compound	symmetry	system	theory	remark	result	experiment
CdHgZnTe₃	No. 25	-	DFT (r2SCAN)	-	average volume per atom 32.9 Å3/atom	-
HgCl	I4/mmm	-	HSE06+D3	-	average volume per atom 28.8 Å3/atom	volume = 27.35 Å³/atom (diffraction)
cyclohexaselenium (Se)	-	-	DFT (LDA)	-	lowest optical phonon frequency at Γ (imaginary shown as negative) 98.09 cm-1	-
NaCl-type InAs	-	(001) in-plane biaxial strain of -2%	DFT (r2SCAN)	-	N(E) within ~0.2 eV of E_F 0.519 states/eV per atom; average electron speed at the Fermi level 8.006 10⁵ m/s; E_strained − E_unstrained 10.99 meV/atom; average in-plane stress (tensile positive) -4.056 GPa	-
TaB₄	No. 194	-	DFT (r2SCAN)	without LO-TO splitting	ω_max(Γ) 946 cm-1	-
SrMgO₂	No. 129	-	rigid-ion Morse (force field)	without LO-TO splitting	ω_max(Γ) 675 cm-1	-
CaY₂TiO₆	No. 146	-	HSE12	-	theoretical energy gap 5.86 eV	-
AuGaO₂	No. 194	-	r2SCAN-L	-	enthalpy of formation -1.30 eV per atom	-
BiSeCl	No. 186	lattice fixed to that of BiSeBr	DD-RSH-CAM	-	theoretical minimum vertical band gap 2.489 eV	-
Co5Pd	P-3m1	at 10 GPa	CHGNet 0.3.0 (machine-learned potential)	-	average volume per atom 11.2 Å3/atom	-
MgLi₂SiSe₄	No. 31	-	DFT (r2SCAN)	-	enthalpy of formation -1.14 eV per atom	-
ordered WTiSi₁.₅Ge₀.₅	No. 6	-	PET-OMAD-S (machine-learned potential)	without LO-TO splitting	ω_max(Γ) 428 cm-1	-
Y2SeSCl2	Pmm2	-	r2SCAN+D3(BJ)	-	average volume per atom 27.6 Å3/atom	-
Pb2ZnO2Cl2	C2/m	-	rVV10	-	enthalpy of formation -1.44 eV per atom	-
Sc₂O	No. 186	-	hybrid DFT (HSE06)	without LO-TO splitting	ω_max(Γ) 419 cm-1	-
CsBr₂	No. 12	lattice fixed to that of FrBr₂	DFT-PBEsol	-	theoretical energy gap 2.16 eV	-